{"compound": "TiHf2S5Se", "space_group": "Cm", "method": "RS-DDH", "calculated smallest direct gap [eV]": 1.115}
{"compound": "Ga2In5P5As2", "space_group": "R3m", "method": "HSE06", "calculated smallest direct gap [eV]": 0.908}
{"compound": "HfTi3Si2C6", "space_group": "P3m1", "system": "+1.5% biaxial strain in the (0001) plane, other dimensions held", "method": "LDA", "calculated smallest direct gap [eV]": 0.865}
{"compound": "PtSeBr2", "space_group": "P21/m", "method": "HSEsol", "calculated smallest direct gap [eV]": 2.079}
{"compound": "Ba2NaKBr6", "space_group": "R3", "system": "-0.75% (0001) biaxial strain", "method": "HSE06", "calculated smallest direct gap [eV]": 5.752}
{"compound": "LaLiTe2", "space_group": "R-3m", "method": "HSE06", "calculated smallest direct gap [eV]": 2.674, "hole mass (harmonic mean over directions) [m_e]": 0.580}
{"compound": "MgBa2S3", "space_group": "P-3m1", "method": "HSE06", "calculated smallest direct gap [eV]": 3.426}
{"compound": "CdLiKO2", "space_group": "P3m1", "method": "optB86b-vdW", "calculated smallest direct gap [eV]": 1.265}
{"compound": "Ga3In2P2As3", "space_group": "R3m", "method": "LDA", "remark": "doubtful: the gap is so narrow that the bands may be crossed or inverted", "calculated smallest direct gap [eV]": 0.113}
{"compound": "Sr3Na3AsSb2", "space_group": "P-62m", "system": "under an applied pressure of 1.5 GPa", "method": "DSH", "calculated smallest direct gap [eV]": 2.034}
{"compound": "V2ScLuO8", "space_group": "I-4", "method": "HSE06", "calculated smallest direct gap [eV]": 4.206, "shear modulus (Hill average) [GPa]": 62.08, "Young's modulus (Hill average) [GPa]": 165.6, "elastic constant C11 [GPa]": 291.1, "elastic constant C12 [GPa]": 136.4, "elastic constant C13 [GPa]": 108.6}
{"compound": "Ga2Mg2O5", "space_group": "R3m", "method": "TASK", "calculated smallest direct gap [eV]": 4.338}
{"compound": "Al2Au2SeS3", "space_group": "Cm", "system": "lattice parameters set to Au2Ga2SeS3 values", "method": "PBEsol", "calculated smallest direct gap [eV]": 2.166}
{"compound": "barium tetrafluorostannate", "space_group": "P4/mmm", "method": "N12-SX", "calculated smallest direct gap [eV]": 5.522}
{"compound": "AgYCaTe3", "space_group": "Cmcm", "method": "HSE12s+SOC", "calculated smallest direct gap [eV]": 1.385}
{"compound": "Hg2PdRb2Cl8", "space_group": "C2/m", "method": "HSE12", "calculated smallest direct gap [eV]": 3.921}
{"compound": "RhAgK2F6", "space_group": "Fm-3m", "method": "DD-r2SCANH", "remark": "doubtful: the step to a band edge, which was taken from another method's bands, may not hold here", "calculated smallest direct gap [eV]": 5.538}
{"compound": "sphalerite-type cadmium selenide", "system": "-1% (110) biaxial strain", "method": "mBJ", "calculated smallest direct gap [eV]": 1.874, "measured": "unstrained CdSe (zincblende, F-43m): band gap = 1.7 eV (300 K)"}
{"compound": "La2Se3", "space_group": "C2/m", "system": "on the lattice of Y2Se3", "method": "HSE06", "calculated smallest direct gap [eV]": 2.001, "measured": "unstrained La2Se3 (I-43d): band gap = 2.3 eV"}
{"compound": "Al2GaN3", "space_group": "I4/mmm", "system": "-1.6% (001) biaxial strain", "method": "GLLB-SC", "calculated smallest direct gap [eV]": 5.083, "measured": "Al2GaN3 (alloy, P63mc): band gap = 4.87 eV (film, optical transmittance and reflectance)"}
{"compound": "ZnCd2MgSe4", "space_group": "R3m", "system": "lattice parameters set to MgCd2ZnS4 values", "method": "HSE06", "calculated smallest direct gap [eV]": 2.229}
{"compound": "CdI2-type hafnium disulphide", "system": "uniaxial [1-100] strain of +1%", "method": "GW (G0W0 from HSE06)", "calculated smallest direct gap [eV]": 3.147}
{"compound": "InGa2Te2Se", "space_group": "Cm", "system": "+3% biaxial strain in the (001) plane, other dimensions held", "method": "TASK", "calculated smallest direct gap [eV]": 1.806}
{"compound": "Cu2CdGeTe4", "space_group": "I-42m", "system": "-1.6% uniaxial strain along [001]", "method": "evGW@r2SCAN", "calculated smallest direct gap [eV]": 0.343}